With PBEsol, we obtain for MAX-phase GaNTi$_{2}$ (+1.6% uniaxial strain parallel to [1$\bar{1}$00]) a mean atomic volume of 12.8 A^3/atom.
With LAK, we obtain for Rh3Ga [Fm-3m] a mean atomic volume of 15.0 A^3/atom.
Calculations on H$_{6}$Rb$_{3}$Ru [#225] (at 3 GPa) with r2SCAN yield a theoretical energy band gap of 0.00 eV.
With PBEsol, we obtain for AgLi$_{2}$Sr [#63] a lowest q = 0 optical phonon frequency ν$_{opt}$ (minus sign if imaginary) of 44.06 cm-1.
Calculations on Cd2SnGeP4 [P1] with PBEsol yield a total energy with respect to the I$\bar{4}$-ordered phase of 47.13 meV per atom.
With SCAN, we obtain for Br$_{6}$Ca$_{2}$KTl [#146] a theoretical lowest direct bandgap of 4.452 eV.
With HSE06, we obtain for Ge$_{3}$SSe$_{2}$ [#38] (biaxially strained by +0.8% in the (001) plane) a theoretical energy band gap of 0.00 eV.
With PBEsol, we obtain for Co$_{6}$CuTi$_{5}$ [#71] a density of states N(E) averaged over approximately E$_{F}$ ± 0.4 eV of 0.917 states/eV per atom, a G$_{VRH}$ of 51.43 GPa, an aggregate Young's modulus Y (VRH) of 142.1 GPa, a Voigt-Reuss-Hill Poisson ratio ν$_{VRH}$ of 0.382, a longitudinal wave speed c$_{L}$ in a polycrystal of 6.015 km s⁻¹ and a transverse elastic wave velocity in the polycrystal of 2.630 km s⁻¹.
Experimentally, Co (P63/mmc) has a saturation moment per atom of 1.7 μB (0 K). With r2SCAN, we obtain for hcp cobalt metal (UUDD spin arrangement) a net magnetization of 0.00 μ_B/atom.
With WC, we obtain for Bi$_{2}$Ca$_{4}$O [#139] a mean atomic volume of 25.9 A^3/atom.
With vdW-DF-C09, we obtain for BaCdBiF [P4/nmm] a second-order elastic constant C$_{33}$ of 44.04 GPa, a second-order elastic constant C$_{44}$ of 12.77 GPa, a Voigt-Reuss-Hill Poisson ratio ν$_{VRH}$ of 0.332, a longitudinal wave speed c$_{L}$ in a polycrystal of 2.912 km s⁻¹, a transverse elastic wave velocity in the polycrystal of 1.461 km s⁻¹ and a Debye temperature from elastic wave velocities of 165.4 K.
Calculations on Cd$_{7}$Sn$_{2}$ [#162] with LDA (remark: doubtful: it includes the strain energy of another functional's geometry) yield an enthalpy of formation of 0.08 eV atom⁻¹.
In experiments on ZnSiO3 (R-3), a = 4.746, c = 13.757 Å (ilmenite) and the density is 5.253 g/cm³ (ilmenite, X-ray density, powder X-ray diffraction). Calculations on ilmenite-type zinc metasilicate [#148] with PBEsol yield an a-axis lattice constant of 4.765 Å, a lattice parameter c of 13.78 Å, a theoretical density of 5.201 g/cm^3 and a mean nearest-neighbor separation of 1.819 Å.
Calculations on Be2Mg5S4Se3 [R3m] with PET-MAD-S 1.6+D3(BJ) (machine-learned potential) yield a mean atomic volume of 21.3 A^3/atom.
With LDA, we obtain for BaFS [#12] an average electron effective mass of 1.50 m_0.
With LDA, we obtain for GaU [#65] (starting from the Cmcm structure) (remark: doubtful) an enthalpy of formation of 0.11 eV atom⁻¹.
With MACE-MPA-0 (machine-learned potential), we obtain for CuGeZn$_{2}$ [#194] a G$_{VRH}$ of 9.13 GPa, an aggregate Young's modulus Y (VRH) of 26.43 GPa, a second-order elastic constant C$_{11}$ of 100.3 GPa, a second-order elastic constant C$_{12}$ of 94.15 GPa, a second-order elastic constant C$_{13}$ of 56.90 GPa and a second-order elastic constant C$_{33}$ of 135.2 GPa.
With r2SCAN, we obtain for Ta2Co [I4/mcm] (+1.6% uniaxial strain along [001]) (remark: doubtful: the average over energy may be far from the value at the Fermi level itself, and can even change the other way) a density of states N(E) averaged over approximately E$_{F}$ ± 0.2 eV of 0.863 states/eV per atom.
Experimentally, unstrained SiO2 (phase not stated) has a band gap of 9.0 eV (indirect). With LDA, we obtain for SiO2 [P6322] (-2.4% uniaxial strain along [11-20], other dimensions held) a theoretical energy band gap of 5.43 eV.
Calculations on AsCdNi$_{5}$ [#123] with r2SCAN yield a density of states N(E) averaged over approximately E$_{F}$ ± 0.2 eV of 0.915 states/eV per atom.
With r2SCAN, we obtain for GeNV$_{3}$ [#63] (biaxially strained by +2.4% in the (001) plane) a density of states N(E) averaged over approximately E$_{F}$ ± 0.2 eV of 0.716 states/eV per atom, a strain energy of 10.62 meV per atom and an avg. in-plane stress (+ = tension) of 6.051 GPa.
Experiment gives NiPtF6 (R-3) a volume of 12.00 Å³/atom (diffraction). With PBEsol, we obtain for NiPtF6 [P312] a mean atomic volume of 11.4 A^3/atom.
Calculations on Cu$_{2}$Fe$_{5}$Rh [#139] with r2SCAN yield a density of states N(E) averaged over approximately E$_{F}$ ± 0.2 eV of 0.691 states/eV per atom, a spin polarization P close to the Fermi level of -56.95 % and a maximum spin magnetic moment on a single atom of 2.864 μB.
When ZnO (P63mc) is measured, the band gap is 3.35 eV (hexagonal). Calculations on wurtzite zinc(II) oxide with GW (G0W0 from PBE) yield a theoretical energy band gap of 1.89 eV.